DFT results

ZnSnS3 in R-3 | LDA | theoretical minimum direct band gap: 1.173 eV
Cs2TaSBr5 in I4mm | PET-OMat-S+D3(BJ) (machine-learned potential) | bulk modulus: 13 GPa
Ge3N4 in P31c, +1.2% uniaxial strain along [11-20] | PBEsol | ε(0): 10; vs experiment: Ge3N4 (phase not stated): static permittivity 6.5 (film)
CsLiMnTe2 in I-4m2 | r2SCAN (remark: not the ground state) | maximum site-projected spin moment: 4.554 Bohr magnetons
diindium trisulfide (In2S3) in Cm | r2SCAN+D3(BJ)-ATM | volume: 23 A^3/atom; vs experiment: In2S3 (R-3c): volume 21.83 Å³/atom (diffraction)
caesium iodide (CsI) in P63/mmc | HSE06+BSE | binding energy Eb of the lowest-energy direct exciton: 0.760 eV | first bright exciton energy EX: 4.055 eV | n_BSE(589 nm): 1.886; vs experiment: CsI (Pm-3m): refractive index 1.79 (typical value)
perovskite gadolinium scandium oxide, +1% axial strain in the [100] direction | HSE06 | volume: 13 A^3/atom; vs experiment: unstrained GdScO3 (Pnma): volume 12.47 Å³/atom (diffraction)
LiAgAl2Se3Te in P1 | r2SCAN | ΔEf: -0.9 eV/atom
MgCdZn4Te6 in P3m1 | r2SCAN (remark: without LO-TO splitting) | highest Γ-point phonon frequency: 285 1/cm
La4Sc4SeS in C2/m, on the lattice of La4Al4SeS | r2SCAN | avg. NN distance rNN: 2.849 Å | average distance from the Sc site to its 3 nearest neighbors: 2.893 Å
Nb2VWAl2 in C2/m | r2SCAN | volume: 16 A^3/atom
CdGa4P4Te in R3m | r2SCAN+D3(BJ)-ATM | hole conductivity effective mass (directional harmonic mean): 0.333 mₑ